We ran r2SCAN on triclinic Lu2MgZr4O12 (lutetium magnesium zirconium oxide) [P1, #1] and found that its enthalpy of formation is -3.7 eV per atom. When trigonal LiNbN2 (lithium niobium nitride) [P3m1, #156] is calculated with r2SCAN, the crystal density is 4.76 g/cm³, the energy above the lowest-energy combination of other phases is 71 meV/atom and the cohesive energy Ec is 5.47 eV per atom. When orthorhombic CuAlSnS4 (copper aluminum tin sulfide) [Imma, #74] is calculated with r2SCAN, the total magnetic moment per atom is 0.0 Bohr magnetons per atom. When orthorhombic barium metagermanate (BaGeO3) [Cmcm, #63] is calculated with HSE06, the calculated Eg^dir is 5.09 eV and the crystal density is 4.95 g/cm³. Measurements on BaGeO3 (hexagonal) find a density of 4.73 g/cm³. We ran r2SCAN+U on tetragonal KTlMnCl6 (potassium thallium manganese chloride) [I-4, #82] and found that its crystal density is 3.36 g/cm³. We ran PBE on rhombohedral LiRhF6 (lithium rhodium fluoride) [R-3, #148] and found that its calculated E_gap is 0.0 eV. We ran HSE06 on tetragonal BaMgCl4 (barium magnesium chloride) [I41/a, #88] and found that its calculated E_gap is 6.8 eV. When monoclinic NiCo2O2(BO3) [P2/m, #10] is calculated with r2SCAN, the largest local moment is 2.51 μB, the magnetization is 0.14 T and the ferromagnetic stabilization energy relative to the lowest competing magnetic order is -20 meV per magnetic atom. When orthorhombic KBiTi2O6 (potassium bismuth titanium oxide) [Pmma, #51] is calculated with r2SCAN, the total magnetic moment per atom is 0.0 Bohr magnetons per atom. When RuGa3 [P42/mnm] is calculated with PBE, the mean atomic volume is 18 Å³ per atom. In the lab, it shows a volume of 17.56 Å³/atom (diffraction). When orthorhombic Pt-Al compound PtAl3 [Cmcm, #63] is calculated with r2SCAN, the crystal density is 6.80 g/cm³, the energy above the lowest-energy combination of other phases is 13 meV/atom, the cohesive energy Ec is 4.83 eV per atom and the DOS at the Fermi level is 0.27 per eV per atom. When monoclinic Ba7O4I6 [C2/m, #12] is calculated with r2SCAN+rVV10, the calculated E_gap is 1.7 eV. We ran r2SCAN+rVV10 on hexagonal potassium dicyanamide (KC2N3) [P-62m, #189] and found that its enthalpy of formation is -0.3 eV per atom. We ran r2SCAN on orthorhombic Pd-Ga compound Pd2Ga [Pnma, #62] and found that its mean atomic volume is 15 Å³ per atom. As measured, Pd2Ga (Pnma) has a volume of 14.43 Å³/atom (295 K, diffraction). When cubic Cs6AuBiF2 (cesium gold bismuth fluoride) [Fm-3m, #225] is calculated with r2SCAN, the mean atomic volume is 41 Å³ per atom. We ran r2SCAN on monoclinic Li9Sn2Si (lithium tin silicide) [P2/m, #10] and found that its crystal density is 2.69 g/cm³, its energy above the lowest-energy combination of other phases is 14 meV/atom, its cohesive energy Ec is 2.48 eV per atom and its DOS at the Fermi level is 0.15 per eV per atom. We ran PBEsol on hexagonal TiCrAs2 (titanium chromium arsenide) [P-6m2, #187] and found that its total magnetic moment per atom is 0.0 Bohr magnetons per atom. When cubic strontium lutetium oxide (SrLu2O4) [Fd-3m, #227] is calculated with r2SCAN, the total magnetic moment per atom is 0.0 Bohr magnetons per atom. We ran DD-r2SCANH with spin-orbit coupling on Ruddlesden-Popper barium orthoplumbate [I4/mmm, #139] and found that its DD-r2SCANH minimum direct gap minus fundamental gap is 0.72 eV. When rhombohedral Mn5Al8 is calculated with r2SCAN, the enthalpy of formation is -0.2 eV per atom. In experiments on it, the formation enthalpy is -40.8 kcal/mol (298 K). When Cs4KBr5 [R-3m] is calculated with r2SCAN+rVV10, the mean atomic volume is 44 Å³ per atom. When ZrFe3CoP2 [Pmn21] is calculated with r2SCAN, the largest local moment is 2.52 μB, the magnetization is 1.10 T, the magnitude of the spin polarization at the Fermi level is 43 % and the ferromagnetic stabilization energy relative to the lowest competing magnetic order is 51 meV per magnetic atom. We ran r2SCAN on cubic Ra3PbO (radium lead oxide) [Pm-3m, #221] and found that its mean atomic volume is 37 Å³ per atom. We ran PBEsol+U+V on monoclinic NiFeO(AsO4) [C2/c, #15] (element: Ni) and found that its average linear-response Hubbard U is 8.08 eV, its mean linear-response V (metal–ligand) is 1.06 eV and its PBEsol+U+V d-orbital weight at the VBM is 13 %.